Simulation summary

| crystal | symmetry | functional | average volume per atom [Å3/atom] | observed |
|---|---|---|---|---|
| NaBaC8 | P3m1 | r2SCAN+rVV10 | 14 | - |
| monoclinic ordered ScBr<sub>2.5</sub>Cl<sub>0.5</sub> | Cm, monoclinic | r2SCAN+D4 | 30 | - |
| monoclinic Ga<sub>2</sub>PdBr<sub>8</sub> | C2/m, monoclinic | r2SCAN+rVV10 | 31 | volume = 33.46 Å³/atom (diffraction) |
| triclinic VSeS<sub>3</sub> | P-1, triclinic | r2SCAN+rVV10 | 21 | - |
| CsAgICl | Cmc21 | r2SCAN+rVV10 | 34 | - |
| Heusler InZrCu<sub>2</sub> | - | GGA-PBE | 17 | volume = 16.15 Å³/atom (diffraction) |
| BaLaPt2Sb2 | P-3m1 | r2SCAN meta-GGA | 28 | - |
| monoclinic Nb<sub>3</sub>ScO<sub>6</sub> | Cm, monoclinic | r2SCAN meta-GGA | 12 | - |
| trigonal Zr<sub>2</sub>MgSc | P3m1, trigonal | r2SCAN meta-GGA | 24 | - |
| hexagonal Ga<sub>3</sub>PdIr<sub>2</sub>Ti<sub>3</sub> | P-62m, hexagonal | r2SCAN meta-GGA | 15 | - |
| orthorhombic BiCa<sub>4</sub>Se<sub>2</sub>Br | Cmmm, orthorhombic | r2SCAN+rVV10 | 29 | - |
| KCd4P3 | R-3m | HSE06 hybrid DFT | 25 | volume = 24.20 Å³/atom (200 K, diffraction) |
| LiCaCd2 | Fm-3m | r2SCAN meta-GGA | 24 | - |
| orthorhombic TiOCl (titanium(III) oxychloride) | Pmmn, orthorhombic | rev-vdW-DF2 | 16 | volume = 17.06 Å³/atom (diffraction) |
| Th2O2Te3 | P4mm | GGA-PBEsol | 25 | - |
| β-Cu<sub>4</sub>BaS<sub>3</sub> | - | r2SCAN meta-GGA | 18 | volume = 18.24 Å³/atom (diffraction) |
| cubic IrCaH<sub>3</sub> | Pm-3m, cubic | r2SCAN meta-GGA | 10 | - |
| trigonal Au<sub>2</sub>LaBaSb<sub>2</sub> | P-3m1, trigonal | GGA-PBEsol | 28 | - |
| monoclinic PbTl<sub>3</sub>KS<sub>3</sub> | Cc, monoclinic | r2SCAN meta-GGA | 29 | - |
| hexagonal Zn<sub>5</sub>Li<sub>4</sub>Si<sub>3</sub> | P-6m2, hexagonal | GGA-PBEsol | 15 | - |
| rhombohedral PbHfO<sub>3</sub> (lead hafnate) | R3c, rhombohedral | r2SCAN meta-GGA | 14 | PbHfO3 (Pbam): volume = 14.10 Å³/atom (100 K, diffraction) |
| tetragonal Y<sub>4</sub>Ge<sub>2</sub>Sb | I-42d, tetragonal | r2SCAN meta-GGA | 26 | - |
| Tl5SbO5 | Cmc21 | r2SCAN meta-GGA | 20 | volume = 19.52 Å³/atom (diffraction) |
| tetragonal Al<sub>2</sub>ZnHf | P4/mmm, tetragonal | r2SCAN meta-GGA | 16 | - |